Computed values

vanadium diphosphide (VP2) (No. 12) / DFT-r2SCAN / formation enthalpy: -0.66 eV per atom
BiAlCdTe (No. 160) / the study of doping limits (r2SCAN+rVV10, against HSE06's band edges) / n-type pinning energy below the CBM: -0.40 eV / p-type pinning energy relative to the VBM: 0.21 eV
HfGeTe3 (Pnma) / DFT-HSE06 / formation enthalpy: -0.62 eV per atom
CoLu3C4 (No. 71) / DFT-r2SCAN / magnetic moment: 0.00 μB/atom
CsBiO2 (C2/c) / DFT-r2SCAN / bulk elastic modulus: 23 GPa
SnHgCu2Te2Se2 (No. 5), neutral missing selenium atom / r2SCAN+rVV10 / vacancy-induced change in total magnetic moment: 0.00 Bohr magnetons
PdNbSi (No. 62) / DFT-r2SCAN / crystal density: 8.36 g cm⁻³ / E_hull (compound itself excluded from the hull): -19 meV per atom / atomisation energy per atom: 5.78 eV per atom / total density of states (TDOS) at E_F: 0.55 per eV per atom
TiWSi (Pnma) / DFT-r2SCAN / square root of the Fermi-surface average of v_F²: 3.79 10⁵ m/s / unscreened plasma frequency along a: 3.63 eV / ω_p,b: 2.71 eV / unscreened plasma frequency along c: 3.25 eV
Cd3Cu2P10 (No. 160) / r2SCAN+rVV10 / crystal density: 4.49 g cm⁻³ / E_hull (compound itself excluded from the hull): -8 meV per atom / atomisation energy per atom: 3.36 eV per atom
olivine lithium magnesium orthophosphate / DFT-r2SCAN / shear modulus G: 66 GPa / modulus of elasticity: 161 GPa
barium chlorate (Ba(ClO3)2) (No. 43) / PBEsol ΔSCF, scaled to measurement / estimated E_abs (Ce³⁺, lowest 4f→5d): 4.50 eV
Fe2P-type Pt2Ge (P-62m), compare: structure / LDA against the same structure relaxed again / ΔE (LDA) relative to the lower-lying structure reported for this attempt: 34 meV per atom
Sc3SiN2 (No. 194), (10-11) facet / DFT-PBEsol / surface energy γ: 1.70 J m-2
Pd5B2 (No. 15), (201) facet / DFT-r2SCAN / surface energy γ: 1.69 J m-2
KH3FPO4 (No. 14), (100) facet / DFT-r2SCAN / surface energy γ: 0.30 J m-2
Ti3C2As (No. 194), (10-12) facet / DFT-r2SCAN / WF: 3.53 eV
AlMn2Si (No. 139) / DFT-r2SCAN / elongation of the equilibrium morphology: 1.13 / equilibrium morphology flatness: 1 / weighted surface energy of the Wulff shape: 1.416 J m-2 / ΔE_f (5 nm particle): -0.155 eV per atom / equilibrium morphology sphericity: 0.90
CrSc3O6 (No. 148) / DFT-r2SCAN / shear modulus G: 87 GPa / modulus of elasticity: 226 GPa
TaBeB (P63/mmc), (10-12) surface, slab: large / BEEF-vdW, on RPBE's structures / E_ads(O) from BEEF-vdW: -2.71 eV
V3SiC2 (No. 194) / DFT-PBEsol / calculated E_g: 0.00 eV
IrHfGe (No. 62), (100) facet / DFT-r2SCAN / WF: 3.21 eV
Ti2Zr (No. 191) / DFT-r2SCAN / crystal density: 5.27 g cm⁻³ / E_hull (compound itself excluded from the hull): 32 meV per atom / atomisation energy per atom: 4.97 eV per atom / total density of states (TDOS) at E_F: 0.80 per eV per atom
ZnAuMg (No. 63) / r2SCAN+rVV10, with faces that a learned potential relaxed and DFT didn't / 5 nm particle formation energy from slabs optimized with a machine learning potential rather than DFT: -0.242 eV per atom
BiRhCa (No. 62), (101) facet / r2SCAN+rVV10 / surface energy γ: 0.94 J m-2